Simulation summary

HSE06@PBE predicts that TaNbO5 (C2/m) (at 6 GPa) has a computed band-gap energy of 3.8 eV.

PBEsol predicts that Ir2MgScY4 (R-3m) has a computed band-gap energy of 0.0 eV.

HSE06@PBE gives Ge4SSe3 (Pm) ((001) plane strained biaxially by +2.4%) a computed band-gap energy of 1.5 eV. Experiment gives GeS0.25Se0.75 (alloy, Pnma) a band gap of 1.27 eV (nanostructure, diffuse reflectance).

r2SCAN predicts that S3SeSnW (P3m1) ((0001) plane strained biaxially by +1%) has a computed band-gap energy of 0.0 eV.

HSE06 gives As3Ga4P (Pmm2) (in the unit cell of Al4PAs3) a computed band-gap energy of 1.4 eV. When As3Ga4P (alloy, F-43m) is measured, the band gap is 1.72 eV (film, photoluminescence).

vdW-DF-cx gives GeO6Si2 (C222) (+1% [001] uniaxial strain) a computed band-gap energy of 4.7 eV.

PBE+D3 gives InTe (C2/m) ((001) plane strained biaxially by +1.5%) a computed band-gap energy of 0.0 eV. In the lab, unstrained InTe (tetragonal TlSe-type, I4/mcm) shows a band gap of 0.4 eV (77 K, scanning tunnelling spectroscopy).

HSE06@PBE predicts that GeN8Si5 (Pm) ((001) plane strained biaxially by +2.25%) has a computed band-gap energy of 5.2 eV.

HSE06@PBE gives SnGeSeTe (Pm) (at 1 GPa) a computed band-gap energy of 0.5 eV.

PBE gives Al4Ni3Pt (Pm) (+3% [010] uniaxial strain) a computed band-gap energy of 0.0 eV.

HSE06 gives TaVS5 (I4mm) a computed band-gap energy of 0.0 eV.

PBEsol predicts that SnHgSTe (Pmm2) (on the lattice of PbHgSTe) has a computed band-gap energy of 0.0 eV.

PBEsol0 predicts that NbO10Ta3 (Cm) has a computed band-gap energy of 4.0 eV.

PBE0 predicts that Al2AsP (Cm) has a computed band-gap energy of 2.8 eV.

PBEsol gives Co3Fe2Ni3 (Pmc2_1) a computed band-gap energy of 0.0 eV.

HSE06@PBE gives tetragonal O4SrW ((001) plane strained biaxially by -3%) a computed band-gap energy of 6.3 eV.